With HSE06, we obtain for Ga<sub>2</sub>GeMn<sub>5</sub> [I-4m2] ((001) biaxial strain, ε = -2%) (remark: not the ground state) an atomic volume of 16.2 Å³ per atom.

Calculations on AlGa<sub>4</sub>NP<sub>4</sub> [R3m] ((0001) biaxial strain, ε = -3%) with LDA yield an atomic volume of 17.1 Å³ per atom.

Calculations on TaNbCo3Cu [R3m] with r2SCAN+rVV10 (remark: doubtful: a missing or small moment may come from starting with too little spin, or none) yield an atomic volume of 12.5 Å³ per atom.

With PET-MAD-S 1.6 (machine-learned potential), we obtain for Cu3Ta13 [Amm2] an atomic volume of 16.9 Å³ per atom.

Calculations on CuInSSe [C2] (P1 ordered phase, 50% dissimilar pairs) with PBEsol yield an atomic volume of 22.4 Å³ per atom.

Calculations on HfWSiGe [P21/m] with optB88-vdW yield an atomic volume of 16.7 Å³ per atom.

Experimentally, C5H11NO2 (P21/c) has a volume of 8.79 Å³/atom (100 K, diffraction). Calculations on C<sub>5</sub>H<sub>11</sub>NO<sub>2</sub> [P2<sub>1</sub>/c] with r2SCAN+D3(BJ)-ATM yield an atomic volume of 8.3 Å³ per atom.

With PBEsol, we obtain for Ga<sub>2</sub>Ge<sub>2</sub>NY<sub>2</sub> [I4/mmm] an atomic volume of 18.4 Å³ per atom.

Calculations on C<sub>18</sub>H<sub>14</sub>O<sub>2</sub>Se<sub>2</sub> [P-1] with rVV10 yield an atomic volume of 10.6 Å³ per atom.

Calculations on AsPPo<sub>3</sub> [P2/c] with rev-vdW-DF2 yield an atomic volume of 29.6 Å³ per atom.

With PBEsol, we obtain for AsMnOSc [P4/nmm] (up-up-down-down antiferromagnetic order) an atomic volume of 13.9 Å³ per atom.

Experimentally, GeO2 (P42/mnm) has a volume of 9.20 Å³/atom (diffraction). With optB86b-vdW, we obtain for cristobalite-type germanium oxide [P4<sub>1</sub>2<sub>1</sub>2] an atomic volume of 14.2 Å³ per atom.

In experiments on unstrained Mg2SiO4 (Imma), the volume is 9.62 Å³/atom (diffraction). Calculations on wadsleyite (dimagnesium silicate) ((001) biaxial strain, ε = +2.4%) with r²SCAN yield an atomic volume of 9.9 Å³ per atom.

Calculations on lead disulfide [Fm-3m] with MACE-MPA-0 (machine-learned potential) yield an atomic volume of 24.2 Å³ per atom.

With r²SCAN, we obtain for Ga<sub>3</sub>In<sub>3</sub>PSb<sub>5</sub> [Pm] (+2.4% axial strain in the [001] direction) an atomic volume of 30.8 Å³ per atom.

Calculations on Al<sub>4</sub>AsGa<sub>2</sub>P<sub>5</sub> [P3m1] with r²SCAN yield an atomic volume of 20.8 Å³ per atom.

Experiment gives C18H4F4N4S4 (P-1) at ambient pressure a volume of 12.15 Å³/atom (93 K, diffraction). With r2SCAN+D3(BJ), we obtain for C<sub>18</sub>H<sub>4</sub>F<sub>4</sub>N<sub>4</sub>S<sub>4</sub> [P-1] (under 1.5 GPa pressure) an atomic volume of 11.0 Å³ per atom.

Measurements on TiPd3 (Pm-3m) find a volume of 13.94 Å³/atom (diffraction). With LDA, we obtain for L12 TiPd3 [Pm-3m] an atomic volume of 14.1 Å³ per atom.

With HSEsol, we obtain for Sr2Cu2O5 [Pbam] (-2.4% uniaxial strain along [100]) an atomic volume of 11.8 Å³ per atom.

Calculations on In2Al5As4Sb3 [R3m] (-0.75% uniaxial strain along [0001]) with PBEsol yield an atomic volume of 26.9 Å³ per atom.

Calculations on infinite-layer SrCuO2 [P4/mmm] (at 2 GPa) with OFR2 yield an atomic volume of 12.8 Å³ per atom.

Calculations on Si<sub>6</sub>VW<sub>2</sub> [Immm] (under 4 GPa pressure) with rev-vdW-DF2 yield an atomic volume of 13.2 Å³ per atom.

Calculations on Ca<sub>2</sub>Sb<sub>2</sub>SeSr<sub>2</sub> [I4/mmm] with WC yield an atomic volume of 33.9 Å³ per atom.

Calculations on InPS<sub>2</sub>Se<sub>2</sub> [P1] with rev-vdW-DF2 yield an atomic volume of 26.3 Å³ per atom.